DFT results

Q: What does SG4 give for Mo3Co3Al2 in R32?
A: The electronic density of states near the Fermi level (within about 0.2 eV) is 0.872 states/eV per atom.

Task: estimate the r2SCAN result for Ca2PdPt3 in R-3m.
Answer: electronic density of states near the Fermi level (within about 0.4 eV) 0.540 states/eV per atom, G_VRH 56.97 GPa, VRH Young's modulus 150.1 GPa, highest zone-center phonon frequency of the computed cell 237.6 cm-1, Poisson's ratio (Hill) 0.317 and vL (polycrystal) 4.312 km/s

Task: estimate the r2SCAN result for Cd2Be3S3Se2 in R3m.
Answer: harmonic mean of the directional hole effective masses 0.508 m0

Task: estimate the r²SCAN+SOC result for La4Se3S3 in Pmc21.
Answer: E_f -2.44 eV/atom

Q: What does LDA give for WMo2Cr in P4/mmm?
A: The E_f is 0.06 eV/atom.

Q: What does r2SCAN give for InGaSTe2 in Cc (ε_biax = -0.5% in the (001) plane)?
A: The atomic volume is 31.7 Å³/atom.

Task: estimate the MS-PBEl result for Pt3SeS3Te2 in P3m1.
Answer: electronic density of states near the Fermi level (within about 0.2 eV) 0.326 states/eV per atom

Task: estimate the mBJ result for Y2Se3 in C2/m.
Answer: harmonic mean of the directional hole effective masses 0.650 m0

Q: What does rVV10 give for ordered Ag2Te0.5Se0.5 in P4mm?
A: The atomic volume is 26.4 Å³/atom.

Q: What does r2SCAN give for orthorhombic zinc silicon nitride in Pna21?
A: The a is 5.235 Å, the cell length b is 6.253 Å, the unit cell dimension c is 5.022 Å, the D_calc is 4.908 g/cm3, the nearest-neighbor distance averaged over all atoms is 1.812 Å and the mean interatomic distance between silicon and its 4 nearest neighbouring atoms is 1.745 Å.
In experiments on it, a = 5.246, b = 6.28, c = 5.022 Å (powder XRD, on the paper's own axes).

Task: estimate the PBEsol result for Al3P2N in I-4m2 (remark: doubtful).
Answer: ⟨ε∞⟩ 8.853, mean κ_lat (T = 300 K) 29.86 W m-1 K-1, basal-plane (⊥ c) lattice thermal conductivity at T = 300 K 34.96 W m-1 K-1, isotropic average of the lattice thermal conductivity tensor at 300 K in the absence of isotopic disorder 29.86 W m-1 K-1 and orientationally averaged refractive index in the long-wavelength limit 2.975

Task: estimate the MS0 result for germanium dioxide in C2221.
Answer: calculated min. direct gap 3.964 eV
Experimentally, GeO2 (rutile, P42/mnm) has an optical gap of 5.35 eV (direct-allowed transition).

Q: What does HSE06 give for BeCa2O3 in Imm2?
A: The calculated E_gap is 4.13 eV.

Q: What does HSE06 give for ordered Ba0.8Ca0.2Te in I4/mmm (ε_biax = +0.8% in the (110) plane)?
A: The out-of-plane strain ε⊥ for the (110) orientation is -0.226 %.

Q: What does mBEEF give for TaPt in Pmma?
A: The atomic volume is 15.6 Å³/atom.

Task: estimate the r²SCAN+D3(BJ) result for In2Ga2S3Se in Cm.
Answer: calculated min. direct gap 1.411 eV

Q: What does PET-MAD-S 1.6 (machine-learned potential) give for In4NP3 in Amm2 (remark: without LO-TO splitting)?
A: The highest optical phonon frequency at Γ is 449 cm-1.

Task: estimate the GFN1-xTB (tight binding) result for ordered Ga0.4Al0.6As in Cm (uniaxial strain ∥ [100]: -2.4%).
Answer: strain energy per atom 3.800 meV atom⁻¹ and tension-positive uniaxial stress -2.238 GPa

Q: What does PBEsol+DMFT give for NiGaO3 in P63/mmc (ε_biax = -0.5% in the (11-20) plane)?
A: The max. long-lived d moment (PM state) is 0.872 μ_B, the max. d-shell μ_inst is 1.455 μ_B and the m*/m_band is 2.611.

Q: What does LDA give for Au2Al3 in P-3m1?
A: The wavenumber of the lowest-lying optical phonon at the Brillouin zone centre (negative if imaginary) is 45.56 cm-1.

Task: estimate the HISS result for KAlSiO4 in I-4.
Answer: calculated E_gap 7.39 eV

Q: What does LDA give for Ca2Cu in I4/mmm?
A: The E_f is -0.04 eV/atom.

Task: estimate the r²SCAN+SOC result for Mg2ZrRh4Ge in P4/mmm.
Answer: E_f -0.75 eV/atom

Task: estimate the GW (G0W0@PBEsol) result for Pb2Zn3CdO6 in C2.
Answer: calculated E_gap 2.15 eV